First-principles data

Within HSE06 hybrid DFT, ordered Ba0.8Sr0.2Te (space group R-3m, rhombohedral) (+1.2% uniaxial strain along [0001]) is found to have a calculated minimum direct band gap of 2.782 eV, a ΔE vs. the undeformed cell of 0.647 meV atom⁻¹ and a σ_uniaxial (tensile > 0) of 0.413 GPa.
Within DFT-LDA, V4AuSiC2 (space group P-6m2, hexagonal) is found to have an electronic density of states near the Fermi level (within about 0.2 eV) of 0.635 states/eV per atom.
Hf2Pd3Ag (space group P4mm, tetragonal) was studied in DFT (PBEsol), where its mean atomic volume equals 16.8 Å3/atom.
ZnP2 (space group Pna21) was studied in r2SCAN meta-GGA, where its average ε∞ equals 8.942 and its directionally averaged long-wavelength refractive index equals 2.990. As measured, ZnP2 (P41212) has a refractive index of 3.28 (single crystal, at 632.8 nm, in the basal plane, 293 K).
HgSnBi2 (space group I-42d, tetragonal) was studied in r2SCAN meta-GGA (remark: without LO-TO splitting), where its ω_max(Γ) equals 145 cm⁻¹.
Within DFT-LDA, BaMn2Sb2O (space group P4/mmm) is found to have a net magnetization of 0.00 μB per atom.
Within PET-OMat-S (machine-learned potential), LaYAgZn (space group F-43m, cubic) (remark: without LO-TO splitting) is found to have an ω_max(Γ) of 123 cm⁻¹.
Within PBEsol+DMFT, TiNbAl2 (space group P4/mmm) is found to have a largest long-lived d-shell local moment in the paramagnetic state of 0.171 μB, a max. instantaneous d moment of 1.718 μB and a quasi-particle mass in units of the bare band mass of 1.152.